crystal & space group & system & method & remark & result & experimental value \\
\hline
GaIn$_{2}$P$_{2}$As & P$\bar{3}$m1 & (11$\bar{2}$0) slab, slab thickness = 9.5 Å & PET-OMat-S (machine-learned potential) & - & surface energy 0.3 J/m² & - \\
Bi$_{2}$GaIn & C2/m & (110) slab, slab thickness = 4.3 Å & DFT-PBEsol & - & mean distance to the nearest neighbour 2.827 Å; distance between the film's outermost nuclei 3.691 Å; shortest distance between two atoms 2.775 Å & - \\
NiPd$_{4}$La$_{2}$Sb$_{3}$ & P$\bar{4}$m2 & neutral La-site vacancy, 30 atoms/cell & optB88-vdW & - & density of states within about 0.4 eV of the Fermi level 0.806 states/eV per atom & - \\
Nb$_{5}$S$_{2}$ & I4/mmm & neutral Nb-site vacancy (4-fold site), Nb-rich environment, 35 atoms per supercell & BEEF-vdW & doubtful: it includes the strain energy of another functional's geometry & formation energy 1.3 eV & - \\
Sn3O4 & P21/c & Cu substituting for Sn (6-fold site), 1 in 12 & PBE0-1/3 & doubtful & calculated widest gap near the Fermi level 2.054 eV & Sn3O4 (P21/c): band gap 2.46 eV (powder, nanostructure, UV-vis diffuse reflectance) \\
VNb$_{4}$Si$_{3}$ & C2/c & neutral Si-site vacancy (next to 8 Nb and 2 V), 32 atoms/cell & DFT-PBEsol & - & density of states within about 0.4 eV of the Fermi level 0.675 states/eV per atom & - \\
Zn$_{2}$Hg$_{2}$CdTe$_{5}$ & I$\bar{4}$m2 & (100) slab, slab thickness = 4.5 Å & DFT-HSE06 & - & electron affinity 3.3 eV & - \\
Al$_{4}$ScLa & C2/m & neutral Sc-site vacancy, 36-atom supercell, referenced to the pure elements & PET-MAD-S 1.6 (machine-learned potential) & - & formation energy 1.5 eV & - \\
Ta5Ru & P4/mmm & Pd substituting for Ru, 1 in 4 & DFT-r2SCAN & - & lattice constant a 3.239 Å; lattice constant c 9.868 Å; mean distance from the doped site to its 8 nearest neighbours 2.804 Å; change in volume per atom 0.507 % & - \\
WMnFeAl & F-43m & - & MACE-MPA-0 (machine-learned potential) & without LO-TO splitting & highest zone-center phonon frequency 342 cm⁻¹ & - \\
ZrHfAsP & P$\bar{6}$m2 & (11$\bar{2}$0) slab, slab thickness = 3.7 Å & DFT-PBEsol & - & calculated band gap 0.0 eV & - \\
SnCd$_{4}$S$_{3}$Te$_{2}$ & R3m & (11$\bar{2}$0) slab, slab thickness = 8.3 Å & BEEF-vdW & - & electron affinity 4.1 eV & - \\